DFT results

PBEsol predicts that tetragonal InGaO₃ (space group No. 140) has an atomic volume of 10.8 Å^3/atom. Experimentally, InGaO3 (P63/mmc) has a volume of 11.42 Å³/atom (diffraction).

PBEsol gives tetragonal ordered CdSe₀.₂₅Te₀.₇₅ (space group No. 121) an atomic volume of 32.3 Å^3/atom.

PBE+U gives monoclinic Tm₂Mn₃Sb₃O₁₄ (space group No. 12) an atomic volume of 12.3 Å^3/atom.

rev-vdW-DF2 gives rhombohedral NaBiS₂ (space group No. 166) an atomic volume of 23.8 Å^3/atom.

LDA predicts that rhombohedral BaTiO3 (space group R3m) (+0.8% biaxial strain in the (0001) plane) has an atomic volume of 12.5 Å^3/atom. In the lab, unstrained BaTiO3 (R3m) shows a volume of 12.83 Å³/atom (diffraction).

PBE+D3(BJ) predicts that BiSbTe3 (space group R3m) (-2.25% biaxial strain in the (0001) plane) has an atomic volume of 31.9 Å^3/atom.

PBE+D3(BJ) predicts that monoclinic GaAsS₂Se₂ (space group No. 6) has an atomic volume of 20.7 Å^3/atom.

PBEsol gives cubic La₂ScGaO₆ (space group No. 225) (at 10 gigapascals) an atomic volume of 11.7 Å^3/atom.

MACE-MPA-0 (machine-learned potential) gives monoclinic ZrW₂Mo (space group No. 10) (at 20 gigapascals) an atomic volume of 16.1 Å^3/atom.

PET-OMat-S (machine-learned potential) predicts that GeTiO4 (space group F-43m) (-1.5% biaxial strain in the (001) plane) has an atomic volume of 23.0 Å^3/atom.

PBE predicts that monoclinic Sc₃Ga₂AlN₆ (space group No. 8) (at 8 gigapascals) has an atomic volume of 11.9 Å^3/atom.

PBEsol gives trigonal RuCoNiGe₆ (space group No. 156) an atomic volume of 15.5 Å^3/atom.